Within DFT (r2SCAN), silicon on the carbon site in WTaC [P3m1] (1-in-9 replacement) is found to have a lattice constant a of 3.125 Å, a lattice constant c of 4.784 Å, a mean distance from the doped site to its 6 nearest neighbours of 2.350 Å and a change in volume per atom of 3.123 %.

Within PBE+D3(BJ), Sb2SeTe2 [R3m] is found to have a lattice constant a of 4.185 Å, a lattice constant c of 29.04 Å, a density of 6.533 g/cm³, a mean distance to the nearest neighbour of 2.948 Å and a mean spacing of the layers of 9.678 Å.

When InMo3Se3 (P63/m) is measured, a = 8.835, c = 4.492 Å (Tl2Mo6Se6 type, single crystal, X-ray diffraction). InMo3Se3 [P6_3/m] was studied in DFT-PBEsol, where its lattice constant a equals 8.747 Å, its lattice constant c equals 4.475 Å, its density equals 7.163 g/cm³, its mean distance to the nearest neighbour equals 2.692 Å and its shortest distance between two atoms equals 2.590 Å.

Phosphorus on the sulfur site (next to 6 Cd) in Cd3MgS4 [P2_1/m] (1-in-16 replacement) was studied in DFT-PBEsol, where its lattice constant a equals 6.538 Å, its lattice constant b equals 3.775 Å, its lattice constant c equals 12.64 Å, its mean distance from the doped site to its 6 nearest neighbours equals 2.677 Å and its change in volume per atom equals 0.033 %.

When PdSr2O3 (Immm) is measured, a = 3.978, b = 3.531, c = 12.824 Å (orthorhombic Sr2CuO3 type, 295 K, powder XRD, on the paper's own axes) and the density is 6.06 g/cm³ (X-ray density, X-ray powder diffraction). PdSr2O3 [Immm] was studied in DFT (r2SCAN), where its lattice constant a equals 3.539 Å, its lattice constant b equals 4.005 Å, its lattice constant c equals 12.82 Å, its density equals 6.022 g/cm³, its mean distance to the nearest neighbour equals 2.176 Å and its shortest distance between two atoms equals 2.002 Å.

Within DFT-PBE, aluminum on the germanium site in cristobalite-type germanium dioxide [P4_12_12] (1-in-8 replacement) is found to have a lattice constant a of 5.154 Å, a lattice constant c of 7.271 Å, a mean distance from the doped site to its 4 nearest neighbours of 1.770 Å and a change in volume per atom of 2.327 %.

Within DFT-PBEsol, Al2GaInP4 [R3m] is found to have a lattice constant a of 3.933 Å and a lattice constant c of 38.59 Å.

Nitrogen on the oxygen site (1-fold site) in tetragonal lead titanate (8.33% N doping) was studied in DFT-PBE, where its lattice constant a equals 3.824 Å, its lattice constant c equals 4.758 Å, its mean distance from the doped site to its nearest neighbour equals 1.830 Å and its change in volume per atom equals -1.188 %.